Computed values

tetragonal BFN (space group P4/mmm, no. 123), relaxed from P4/mmm; MACE-MPA-0 (machine-learned potential); modulus of rigidity (Hill average): 77.55 GPa; E_VRH: 196.0 GPa; elastic stiffness c11: 257.2 GPa; elastic stiffness c12: 92.04 GPa; elastic stiffness c13: 92.90 GPa; elastic stiffness c33: 186.8 GPa
triclinic Y3CuO6 (yttrium copper oxide) (space group P-1, no. 2); N12; modulus of rigidity (Hill average): 68.13 GPa; E_VRH: 177.7 GPa; Poisson's ratio (Voigt–Reuss–Hill average): 0.304; speed of sound (longitudinal, polycrystalline): 6.561 km/s; polycrystalline transverse sound velocity: 3.483 km/s
trigonal TiPd2O6 (titanium palladium oxide) (space group P-31m, no. 162); DFT-PBEsol; modulus of rigidity (Hill average): 105.8 GPa; E_VRH: 274.2 GPa; elastic stiffness c11: 394.9 GPa; elastic stiffness c12: 174.1 GPa; elastic stiffness c13: 176.4 GPa
AgSbTe2 (space group R-3m); PET-MAD-S 1.6 (machine-learned potential); modulus of rigidity (Hill average): 18.57 GPa; E_VRH: 49.23 GPa; relative energy E_rel (reference: Cmmm structure): -87.33 meV per atom; Poisson's ratio (Voigt–Reuss–Hill average): 0.326; speed of sound (longitudinal, polycrystalline): 3.191 km/s; polycrystalline transverse sound velocity: 1.622 km/s; vs experimental value: AgSbTe2 (alloy, Fm-3m): longitudinal speed of sound 2.758 km/s (97% dense, ultrasonic pulse-echo), transverse speed of sound 1.629 km/s (97% dense, ultrasonic pulse-echo)
trigonal K2CuCoH6 (potassium copper cobalt hydride) (space group P-3m1, no. 164); MACE-MPA-0 (machine-learned potential); modulus of rigidity (Hill average): 17.40 GPa; E_VRH: 44.23 GPa; elastic stiffness c11: 55.23 GPa; elastic stiffness c12: 18.00 GPa; elastic stiffness c13: 1.06 GPa; elastic stiffness c33: 157.7 GPa
orthorhombic In3S4 (indium sulfide) (space group Cmmm, no. 65), using the Sc3S4 cell parameters; PET-MAD-S 1.6 (machine-learned potential); modulus of rigidity (Hill average): 47.53 GPa; E_VRH: 122.2 GPa; Poisson's ratio (Voigt–Reuss–Hill average): 0.286; speed of sound (longitudinal, polycrystalline): 5.331 km/s; polycrystalline transverse sound velocity: 2.918 km/s; Debye temperature from elastic constants: 356.3 K
Ba2MgSeO6 (space group Fm-3m); DFT-PBEsol; modulus of rigidity (Hill average): 80.83 GPa; E_VRH: 200.7 GPa; elastic stiffness c11: 203.5 GPa; elastic stiffness c12: 92.52 GPa; elastic stiffness c44: 104.0 GPa
Ga5C3N (space group P63mc), on the lattice of Al5C3N; PET-MAD-S 1.6+D3(BJ) (machine-learned potential); modulus of rigidity (Hill average): 113.8 GPa; E_VRH: 291.6 GPa; elastic stiffness c11: 382.7 GPa; elastic stiffness c12: 162.8 GPa; elastic stiffness c13: 117.7 GPa; elastic stiffness c33: 430.2 GPa
Y4Cu2ZnGa (space group R-3m); PET-OMat-S (machine-learned potential); modulus of rigidity (Hill average): 29.25 GPa; E_VRH: 76.01 GPa; elastic stiffness c11: 108.3 GPa; elastic stiffness c12: 44.30 GPa; elastic stiffness c13: 37.93 GPa; elastic stiffness c33: 111.3 GPa
RbSrSb (space group P63/mmc), on the lattice of KSrSb; DFT-PBEsol; modulus of rigidity (Hill average): 20.69 GPa; E_VRH: 50.83 GPa; elastic stiffness c11: 62.89 GPa; elastic stiffness c12: 23.93 GPa; elastic stiffness c13: 16.55 GPa
rhombohedral Cd5HgSSe5 (space group R3, no. 146); Stillinger-Weber (force field); modulus of rigidity (Hill average): 30.35 GPa; E_VRH: 76.76 GPa; elastic stiffness c11: 96.65 GPa; elastic stiffness c12: 35.36 GPa; elastic stiffness c13: 31.12 GPa; elastic stiffness c33: 100.9 GPa
tetragonal Ta8Ge (tantalum germanide) (space group I4/mmm, no. 139); PET-OMat-S (machine-learned potential); modulus of rigidity (Hill average): 48.04 GPa; E_VRH: 132.3 GPa; elastic stiffness c11: 220.7 GPa; elastic stiffness c12: 181.1 GPa; elastic stiffness c13: 143.9 GPa; elastic stiffness c33: 239.7 GPa
tetragonal Ti2Mn2Pt2AlGe (space group P-4m2, no. 115); PET-OMat-S (machine-learned potential); modulus of rigidity (Hill average): 54.69 GPa; E_VRH: 148.7 GPa; elastic stiffness c11: 267.1 GPa; elastic stiffness c12: 106.2 GPa; elastic stiffness c13: 156.3 GPa; elastic stiffness c33: 210.3 GPa
MgB2GeN4 (space group I-42m); PET-MAD-S 1.6 (machine-learned potential); modulus of rigidity (Hill average): 146.8 GPa; E_VRH: 368.8 GPa; elastic stiffness c11: 364.6 GPa; elastic stiffness c12: 183.2 GPa; elastic stiffness c13: 178.9 GPa; elastic stiffness c33: 471.8 GPa
orthorhombic intermetallic BaSrMg5Au5 (space group Pmmm, no. 47); PET-OMat-S (machine-learned potential); modulus of rigidity (Hill average): 21.95 GPa; E_VRH: 57.94 GPa; Poisson's ratio (Voigt–Reuss–Hill average): 0.320; speed of sound (longitudinal, polycrystalline): 3.268 km/s; polycrystalline transverse sound velocity: 1.683 km/s; Debye temperature from elastic constants: 195.1 K
tetragonal intermetallic MoAg7 (space group I4/mmm, no. 139); EAM (force field) (remark: not the ground state); modulus of rigidity (Hill average): 31.98 GPa; E_VRH: 86.68 GPa; largest normal-mode wavenumber at the simulation cell's Brillouin-zone center: 185.2 1/cm; Poisson's ratio (Voigt–Reuss–Hill average): 0.355; speed of sound (longitudinal, polycrystalline): 3.719 km/s; polycrystalline transverse sound velocity: 1.762 km/s